formula	space group	case	method	remark	result	measured
Sn4SO7	R3	+1.5% shear strain between [0001] and [1-100]	PET-OMat-S+D3(BJ) (machine-learned potential)	-	strain energy 0.679 meV atom⁻¹; shear stress component 1.182 GPa	-
HfSi$_{5}$CGe$_{5}$	P3m1, #156	-	PET-OMat-S (machine-learned potential)	-	V/N 20.5 Å³ per atom	-
Hf$_{2}$CrMn	Fm-3m, #225	under uniaxial strain of -1% in the [111] direction	r²SCAN+SOC	-	magnetic moment per atom 0.69 Bohr magnetons per atom	-
Y$_{2}$Ga$_{2}$Se	R-3m, #166	-	PBEsol	-	V/N 21.5 Å³ per atom	-
MgTiO3	P4mm	-	LDA	-	V/N 11.6 Å³ per atom	MgTiO3 (R-3): volume 10.25 Å³/atom (diffraction)
Pd$_{2}$CrTe$_{4}$	C2/m, #12	FM configuration	HSE06	-	calculated E$_{g}$ 0.00 eV	-
VCo$_{5}$Al$_{2}$	R-3m, #166	-	r²SCAN+rVV10	doubtful	near-Fermi-level density of states (DOS, window half-width ≈ 0.2 eV) 0.662 states/eV per atom; spin polarization around the Fermi energy -8.04 %; max. atomic spin moment m$_{s}$ 2.094 Bohr magnetons	-
SrAu$_{3}$Al$_{2}$	P6/mmm, #191	-	PBEsol	-	lowest optical phonon frequency at Γ (imaginary shown as negative) 35.98 cm^-1	-
Pb$_{2}$YSbO$_{6}$	Fm-3m, #225	in the unit cell of Ba$_{2}$YSbO$_{6}$	PBEsol	doubtful	hole eff. mass (directional harmonic avg.) 1.677 m0	-
Ba$_{4}$AgGaO$_{6}$	Cmcm, #63	at a pressure of 20 GPa	B3LYP	-	calculated E$_{g}$ 3.61 eV	-
NbCr$_{3}$Al$_{2}$C$_{2}$	P3m1, #156	-3% equibiaxial strain in (0001), other strain components zero	rMS-RPBEl	doubtful: the average over energy may be far from the value at the Fermi level itself, and can even change the other way	near-Fermi-level density of states (DOS, window half-width ≈ 0.2 eV) 0.580 states/eV per atom	-
Cu$_{6}$InSn	P-6m2, #187	(0001) plane strained biaxially by -1.5%	optPBE-vdW	-	near-Fermi-level density of states (DOS, window half-width ≈ 0.2 eV) 0.306 states/eV per atom; strain energy 3.568 meV atom⁻¹; average in-plane stress (tensile positive) -2.364 GPa	-
ScSbSe$_{3}$	P2$_{1}$/m, #11	-	rVV10	-	V/N 27.1 Å³ per atom	-
La$_{3}$TeO$_{3}$	R-3, #148	-	SevenNet-l3i5 (machine-learned potential)	-	bulk modulus B$_{0}$ 61 GPa	-
Hf$_{3}$ZrO$_{8}$	Amm2, #38	(001) plane strained biaxially by +3%	HISS	-	calculated E$_{g}$ 6.40 eV	-
ZrTi$_{2}$Mo	P4/mmm, #123	-	PET-MAD-S 1.6 (machine-learned potential)	-	formation enthalpy -0.07 eV atom⁻¹	-
C$_{4}$H$_{5}$NO$_{4}$S	P-1, #2	+4.5% equibiaxial strain in (001), other strain components zero	B3LYP	-	calculated minimum direct band gap 5.436 eV	-
Cd4Bi2O	I4/mmm	-	vdW-DF-C09	-	near-Fermi-level density of states (DOS, window half-width ≈ 0.2 eV) 0.311 states/eV per atom	-
TaVB4	Pmma	-	PBEsol	-	bulk modulus B$_{0}$ 306 GPa	-
CaMgTa$_{4}$O$_{10}$	Amm2, #38	-	r2SCAN	-	calculated minimum direct band gap 1.015 eV	-
V6MnCo	Cmmm	at 5 GPa	PBEsol	-	near-Fermi-level density of states (DOS, window half-width ≈ 0.4 eV) 0.837 states/eV per atom	-
Ti$_{2}$Pt$_{3}$	Cmcm, #63	-	EAM (force field)	-	lowest optical phonon frequency at Γ (imaginary shown as negative) 58.32 cm^-1	-
WIrNi4	F-43m	-1.5% biaxial strain in the (001) plane	HSE03	-	near-Fermi-level density of states (DOS, window half-width ≈ 0.2 eV) 0.493 states/eV per atom	-
Cs$_{2}$Eu$_{2}$AsSb	P4mm, #99	-	PBEsol+D3(BJ)+U+SOC	doubtful	m$_{e}$* 1.25 m0	-